Simulation summary

We ran N12 on CdHgS₂ [Cm] and found that its theoretical lowest direct bandgap is 0.529 eV.

When TlHCl2 [R-3m] is calculated with BEEF-vdW, the electron effective mass m* is 0.62 m₀.

When NbW3 [Immm] is calculated with PET-OMAD-S (machine-learned potential), the K_0 is 257 GPa.

When AgAuCl₄ [C2/c] is calculated with HSE06+D3(BJ), the cell volume per atom is 24.1 Å^3/atom. In experiments on it, the volume is 24.88 Å³/atom (diffraction).

When Pt [Fm-3m] is calculated with optB88-vdW, the cell volume per atom is 15.8 Å^3/atom. In experiments on it, the volume is 15.08 Å³/atom (diffraction).

We ran r²SCAN on PtIr₂CuAl₄ [P4mm] and found that its D(E) averaged from about 0.2 eV below to about 0.2 eV above E_F is 0.266 states/eV per atom.

We ran HSE on TaFeCoSi [F4̄3m] and found that its D(E) averaged from about 0.4 eV below to about 0.4 eV above E_F is 0.137 states/eV per atom, its electron spin polarization in an energy window around E_F is 62.35 % and its maximum spin magnetic moment on a single atom is 1.383 Bohr magnetons.

When AgNi₂InSb [P3m1] is calculated with r²SCAN, the ΔE_f is -0.10 eV/atom.

When Nb3Co2Cu [P-3m1] is calculated with r²SCAN (remark: without LO-TO splitting), the ω_max(Γ) is 256 cm^-1.

When Ga₃BP₄ [Amm2] is calculated with GGA-PBEsol, the K_0 is 97 GPa.

When In₂AlN₂P [P3m1] is calculated with GGA-PBEsol, the cell volume per atom is 16.7 Å^3/atom.

When Ca₆S₅Se [C2/m] is calculated with r²SCAN (remark: without LO-TO splitting), the ω_max(Γ) is 276 cm^-1.

We ran r²SCAN on Mo₄ZnSiC₂ [P6̄m2] and found that its 300 K lattice-scattering resistivity in the basal plane is 40.59 uOhm cm, its 300 K lattice-scattering resistivity along c is 450.7 uOhm cm, its dimensionless electron–phonon coupling λ_el-ph is 1.223 and its electron mean free path (EMFP) at room temperature is 2.388 nm.

When Cd₅ZnSSe₅ [R3] ((0001) biaxial strain, ε = -1%) is calculated with r²SCAN, the E_strain is 1.555 meV atom⁻¹ and the avg. in-plane stress (+ = tension) is -0.927 GPa.

We ran GGA-PBEsol on Ba2Ta2O7 [Cmcm] (at 20 GPa) and found that its low-frequency dielectric constant is 24.3.

When EuOH [R3̄m] is calculated with DFT-LDA, the net magnetization is 2.00 μB per atom.

When MgLaNi₂Si₂ [P3̄m1] is calculated with LAK, the ΔE_f is -0.56 eV/atom.

When PtN₂O₂ [R3̄m] (pressure: 2 GPa) is calculated with HSE06+D3, the theoretical lowest direct bandgap is 4.093 eV.

When Sr2ZnPAs [P21/m] is calculated with r²SCAN, the cell volume per atom is 27.8 Å^3/atom.

We ran HSE on TaTi3CN3 [P-6m2] and found that its cell volume per atom is 11.5 Å^3/atom.

When CaMgSb [I4/mmm] is calculated with r²SCAN (remark: without LO-TO splitting), the ω_max(Γ) is 247 cm^-1.

When BaZrO3 [C2221] (on the lattice of BaTiO3) is calculated with GGA-PBEsol, the lowest optical phonon frequency at Γ (imaginary shown as negative) is -101.4 cm^-1, the one-third of the trace of the high-frequency dielectric tensor is 4.929 and the direction-averaged n(0) is 2.220. When unstrained BaZrO3 (Pm-3m) is measured, the electronic permittivity is 4.

We ran HSE on TlSbTeO6 [P312] and found that its theoretical lowest direct bandgap is 3.118 eV.

When spinel MgGa₂O₄ [Fd3̄m] is calculated with GGA-PBEsol, the average lattice thermal conductivity at room temperature is 21.63 W/(m·K) and the orientation-averaged phonon thermal conductivity at room temperature for isotopically pure material is 21.86 W/(m·K). Measurements on it find a thermal conductivity of 16.26 W/(m K) (spinel, single crystal, 298 K).

We ran HSE on Ta₆O [C2/m] and found that its cell volume per atom is 16.2 Å^3/atom.

When CsRbV2As4 [F-43m] is calculated with HSE12s, the cell volume per atom is 35.3 Å^3/atom.

When Fe₂Co [P3̄m1] ((0001) biaxial strain, ε = -1.5%) is calculated with r²SCAN, the cell volume per atom is 11.2 Å^3/atom.

We ran MACE-MPA-0 (machine-learned potential) on Ir₂InGa [P4/mmm] and found that its K_0 is 209 GPa.

We ran rev-vdW-DF2 on elpasolite Cs₂AgBiCl₆ (-2.4% (001) biaxial strain, out-of-plane dimension fixed) and found that its theoretical energy gap is 1.58 eV. Experimentally, unstrained Cs2AgBiCl6 (double perovskite, Fm-3m) has a band gap of 2.77 eV.

When LaAg2Si2 [I4/mmm] is calculated with r²SCAN, the D(E) averaged from about 0.2 eV below to about 0.2 eV above E_F is 0.247 states/eV per atom.

We ran HSE on Na₂AgCl₃ [Immm] ((001) biaxial strain, ε = +1%) and found that its d_max from Cl to its first coordination shell is 2.843 Å and its strain perpendicular to the (001) plane is -0.891 %.

We ran MS-B86bl on hcp Sc [P6₃/mmc] and found that its ρλ along the c-axis is 5.257 10⁻¹⁶ Ω m².